First-principles data

* Zr2IrPt3Si4 (space group P-4m2): hybrid DFT (HSE06) electronic density of states near the Fermi level (within about 0.2 eV) 0.126 states/eV per atom
* LaCoGe3 (space group I4mm): DFT (PBEsol) average volume per atom 18.1 Å³ per atom [expt.: volume 18.67 Å³/atom (diffraction)]
* YGaN2 (space group P3m1): DFT (r2SCAN) compression modulus 135 GPa
* NiZn2O4 (space group Imma), -1.5% biaxial strain in the (010) plane: DFT (r2SCAN) (remark: doubtful: the average over energy may be far from the value at the Fermi level itself, and can even change the other way) electronic density of states near the Fermi level (within about 0.4 eV) 0.337 states/eV per atom
* ordered Ga0.4Al0.6P (space group R3m): DFT (r2SCAN) conduction-band effective mass 0.35 m0
* K2ThCu2S4 (space group C2/m): hybrid DFT (HSE06) formation energy -1.38 eV atom⁻¹
* WC-type niobium nitride (space group P-6m2), at 1.5 GPa: WC (remark: doubtful: it includes the strain energy of another functional's geometry) enthalpy relative to the P63/mmc phase -185.8 meV atom⁻¹
* Zr3AlSe (space group Cmcm), on the lattice of Zr3AlS: DFT (PBEsol) electronic density of states near the Fermi level (within about 0.2 eV) 0.800 states/eV per atom
* ordered Hf0.2Zr0.8N (space group I4/mmm), +1.5% biaxial strain in the (110) plane: DFT (r2SCAN) a 3.247 angstrom, lattice parameter c 23.22 angstrom, ρ_calc 8.325 g cm⁻³, mean nearest-neighbour distance 2.269 angstrom, shortest bond length from Zr to its first coordination sphere 2.272 angstrom, longest center-to-vertex distance in the Zr coordination polyhedron 2.355 angstrom
* Ba2UMnS6 (space group Fm-3m), +1.5% uniaxial strain along [110], other dimensions held: hybrid DFT (HSE06) largest local spin magnetic moment μ_spin 4.242 Bohr magnetons
* Y3HfN4 (space group Cmmm): DFT (PBEsol) calculated band gap 0.00 eV
* Co4NiPt4Cu (space group Cm), at 6 GPa: DFT (PBEsol) net magnetic moment μ 0.90 μB per atom